Simulation summary

According to r2SCAN+D3, perovskite KNiF3 (Pm-3m, #221) has an average volume per atom of 12.6 Å^3/atom. According to r2SCAN+U+rVV10, scacchite (MnCl2) (R-3m, #166) has a computed minimum vertical gap between the valence and conduction bands of 4.03 eV. According to DFT-LDA, double perovskite Ca2AlTaO6 has a unit-cell parameter a of 5.287 Å, a lattice constant b of 5.371 Å, a length of lattice vector c of 9.174 Å and a β of 125.00 °. According to HSE, Ruddlesden-Popper Sr2TiO4 (I4/mmm, #139) has a unit-cell parameter a of 3.881 Å and a length of lattice vector c of 12.549 Å. In the lab, it shows a = 3.88, c = 12.6 Å (K2NiF4 type, X-ray diffraction). According to revPBE, H3PO4 (P21/c, #14) (remark: it relaxed far from the starting structure) has a ΔE_f of -1.41 eV/atom. Experimentally, it has a formation enthalpy of -1279 kJ/mol (monoclinic). At the RPBE level, gray As (remark: it relaxed far from the starting structure) shows a unit-cell parameter a of 3.647 Å and a length of lattice vector c of 21.564 Å. In the lab, As (R-3m) shows a = 3.76, c = 10.555 Å (arsenic structure, 299 K, X-ray diffraction). At the PBE+D3 level, pyrochlore Y2Ti2O7 (remark: the highest polar mode's) shows a zone-centre transverse optical phonon frequency of 528 cm-1. According to r2SCAN0, orthoferrite TmFeO3 has a ΔE_f of -3.08 eV/atom. According to vdW-DF-cx, sylvanite AgAuTe4 has a single-crystal elastic constant C33 of 102 GPa, a single-crystal elastic constant C44 of 18.5 GPa and a single-crystal elastic constant C66 of 38.6 GPa. At the rVV10 level, AlB2-type ScB2 shows an average volume per atom of 10.1 Å^3/atom. Measurements on it find a volume of 10.08 Å³/atom (diffraction). According to r2SCAN+rVV10, WTe2 (Pmn21) has a cohesion energy of 4.58 eV/atom. At the GLLB-SC level, RbAuI3 (C2/m) (on the r2SCAN+rVV10 structure) shows a computed minimum vertical gap between the valence and conduction bands of 1.01 eV. According to r²SCAN, L12 Mn3Ir has a magnetization M of 0.93 μB per atom. According to r²SCAN, LiNb3O8 (P21/c, #14) has an average volume per atom of 11.5 Å^3/atom. When LiNb3O8 (P21/c) is measured, the volume is 11.40 Å³/atom (diffraction). According to vdW-DF2, lacunar spinel GaNb4S8 has a magnetization M of 0.00 μB per atom. According to vdW-DF2, Ti2GeC MAX phase has a ΔE_f of -0.66 eV/atom.